Calculated properties

Calculations on pyrargyrite Ag3SbS3 (R3c) with PET-OMat-S+D3(BJ) (machine-learned potential) yield a heat of formation of -0.19 eV atom⁻¹. Experiment gives it a formation enthalpy of -141 kJ/mol (powder, 298 K, EMF with solid electrolyte). With LDA, we obtain for the scandium aluminum gallium oxide ScAl2GaO6 (R3) a computed energy gap of 4.44 eV. Calculations on H2CdO2 (P-3m1) (uniaxial [0001] strain of -0.5%) with r²SCAN+D3(BJ)-ATM yield a mean atomic volume of 9.8 Å3/atom. Measurements on unstrained H2CdO2 (Cm) find a volume of 9.85 Å³/atom (diffraction). With GGA-PBE, we obtain for ordered Ga0.125Al0.875N (P3m1) a computed energy gap of 3.36 eV. With MACE-MPA-0 (machine-learned potential), we obtain for the tantalum molybdenum boride TaMoB4 (Pmmm) a mean atomic volume of 9.0 Å3/atom. With GGA-PBE, we obtain for the cobalt nitride CoN (F-43m) (uniaxial [111] strain of -2.4%) (remark: without LO-TO splitting) a highest-frequency Γ mode without LO–TO splitting of 630 1/cm. Calculations on anti-CdI2-type Ti2O (P-3m1) (-1.5% biaxial strain in the (0001) plane) with PET-OMAD-S (machine-learned potential) yield a lowest optical-branch frequency at the BZ center (negative for an imaginary mode) of 187.2 1/cm. With PET-MAD-S 1.6 (machine-learned potential), we obtain for Si2GeO6 (C2) (biaxially strained by +1.5% in the (001) plane) a strain energy of 1.475 meV atom⁻¹ and a direction-averaged in-plane stress σ_ip (positive for tension) of 1.203 GPa. Calculations on GeSSe (I2_12_12_1) with HSE06@PBE yield a computed energy gap of 2.79 eV. With GGA-PBEsol, we obtain for ordered W0.5Mo0.5O3 (P42_12) a heat of formation of -2.11 eV atom⁻¹. Calculations on the niobium nitride NbN (P6_3mc) with GGA-PBE yield a heat of formation of -0.79 eV atom⁻¹. As measured, NbN (phase not stated) has a formation enthalpy of -56.2 kcal/mol (298 K). With GGA-PBEsol, we obtain for Ga2CS (R3m) (uniaxial [0001] strain of -1%) a strain energy of 0.913 meV atom⁻¹ and a uniaxial stress (+ tensile, − compressive) of -1.570 GPa. Calculations on PbSi3CGe3 (Pmm2) (-1% biaxial strain in the (100) plane) with GGA-PBEsol yield an electronic DOS in a window of about ±0.2 eV centered on the Fermi energy of 0.227 states/eV per atom, a strain energy of 2.103 meV atom⁻¹ and a direction-averaged in-plane stress σ_ip (positive for tension) of -1.587 GPa. With rev-vdW-DF2, we obtain for the molybdenum tin telluride MoSnTe4 (P3m1) a c33 of 32.26 GPa and a c44 of 7.43 GPa. Calculations on B1 YSe (+2.4% biaxial strain in (001), no Poisson relaxation) with r²SCAN yield an electronic DOS in a window of about ±0.2 eV centered on the Fermi energy of 0.517 states/eV per atom, an average Fermi velocity of 8.076 10⁵ m/s, a strain energy of 17.39 meV atom⁻¹ and a direction-averaged in-plane stress σ_ip (positive for tension) of 4.642 GPa. Calculations on NaPF6 (R-3) with SevenNet-0 (machine-learned potential) yield a lowest optical-branch frequency at the BZ center (negative for an imaginary mode) of 61.00 1/cm. With r²SCAN, we obtain for the niobium zirconium nitride NbZrN2 (P-6m2) an electronic DOS in a window of about ±0.2 eV centered on the Fermi energy of 0.431 states/eV per atom and an average Fermi velocity of 3.427 10⁵ m/s. With r²SCAN, we obtain for the molybdenum rhenium sulfide Mo3ReS8 (Imm2) an electronic DOS in a window of about ±0.4 eV centered on the Fermi energy of 0.231 states/eV per atom. With MACE-MPA-0 (machine-learned potential), we obtain for the lithium chromium sulfide LiCrS2 (C2/m) (biaxially strained by -1.6% in the (001) plane) a strain energy of 4.627 meV atom⁻¹ and a direction-averaged in-plane stress σ_ip (positive for tension) of -2.908 GPa. Calculations on Ag3Cu3In2 (Pmm2) with GGA-PBE yield a heat of formation of 0.04 eV atom⁻¹. With PW91, we obtain for FeCo2 intermetallic (C2/m) a net spin moment of 1.93 Bohr magnetons per atom. With GGA-PBE, we obtain for CSi2 (C2/m) an electronic DOS in a window of about ±0.2 eV centered on the Fermi energy of 0.192 states/eV per atom. With GGA-PBEsol, we obtain for ordered Zn0.875Mg0.125 (P-6m2) a computed energy gap of 0.00 eV. Calculations on PbSi5N8 (R-3m) with SevenNet-l3i5+D3(BJ) (machine-learned potential) yield a lowest optical-branch frequency at the BZ center (negative for an imaginary mode) of 123.2 1/cm. Calculations on the hafnium niobium oxide HfNbO4 (R-3m) with SevenNet-l3i5 (machine-learned potential) yield a c44 of 128.0 GPa, a Voigt-Reuss-Hill Poisson ratio ν_VRH of 0.353, an aggregate compressional wave velocity V_P of 6.396 km s⁻¹, a transverse wave speed c_T in a polycrystalline solid of 3.047 km s⁻¹ and a Debye temperature (elastic) of 461.4 K. Calculations on In3Al2PSb4 (R3m) with PET-MAD-S 1.6 (machine-learned potential) yield a c44 of 21.58 GPa, a Voigt-Reuss-Hill Poisson ratio ν_VRH of 0.296, a H_V (empirical estimate) of 3.522 GPa, an aggregate compressional wave velocity V_P of 4.034 km s⁻¹, a transverse wave speed c_T in a polycrystalline solid of 2.171 km s⁻¹ and a Debye temperature (elastic) of 230.3 K. Calculations on the gallium arsenide GaAs (P6_3mc) (keeping the InAs lattice) with optB86b-vdW yield a computed energy gap of 0.00 eV. In experiments on GaAs (phase not stated), the band gap is 1.43 eV (low-temperature grown). With GGA-PBE, we obtain for t-HfO2 (uniaxial [001] strain of -1%) a mean lateral strain ε_lat of 0.100 %. With MACE-MPA-0 (machine-learned potential), we obtain for TaW3 intermetallic (Pm-3n) a heat of formation of 0.11 eV atom⁻¹. With r²SCAN+rVV10, we obtain for CsCNS (Pnma) a computed direct band gap of 4.610 eV. With GGA-PBE, we obtain for Ga3PNSb (Imm2) an electronic DOS in a window of about ±0.2 eV centered on the Fermi energy of 0.217 states/eV per atom. With LDA, we obtain for TiTaCN (R3m) (external pressure of 4 GPa) a lattice parameter a of 3.037 Å, a cell parameter along the c axis of 14.92 Å, a crystal density of 10.65 g/cm³, a nearest-neighbor distance averaged over all atoms of 2.129 Å, a smallest first-neighbour distance of carbon of 2.100 Å and a maximum first-shell bond length around carbon of 2.153 Å.